Simulation summary

Experiment gives TiN (Fm-3m) a work function of 4.7 eV. DFT-PBEsol predicts that the rock-salt titanium nitride (001) surface (12.6 Å thick) has a work function φ of 2.96 eV. In experiments on C (graphene, P63/mmc), the work function is 4.34 eV (monolayer, film). r2SCAN+rVV10 gives an ultrathin sheet of C (carbon) (space group No. 69) (number of layers: 5) a work function φ of 4.30 eV. DFT-PBEsol gives the Nb₂Cr₂CN (110) surface (space group No. 99) (8.6 Å thick) a work function φ of 4.22 eV. When Te (A8, P3121) is measured, the work function is 4.76 eV (photoelectric). DFT-HSE06 gives a (0001)-oriented surface of Te (tellurium) (space group No. 152) (10.0 Å thick) a work function φ of 4.78 eV. DFT-r2SCAN gives the (010) surface of TiNbCN (space group C2/m) (6.1 Å film) a work function φ of 3.63 eV. RPBE predicts that the NiFe (11-20) surface (space group No. 187) (6.2 Å thick) has a work function φ of 3.74 eV. DFT-PBEsol predicts that the PtNiSi₂ (110) surface (space group No. 99) (6.9 Å thick) has a work function φ of 5.05 eV. DFT-PBEsol gives a (101) slab of MoNi (~11 Å thick ({111} of the parent cubic lattice), outermost Ni replaced by Pt) a work function φ of 5.16 eV.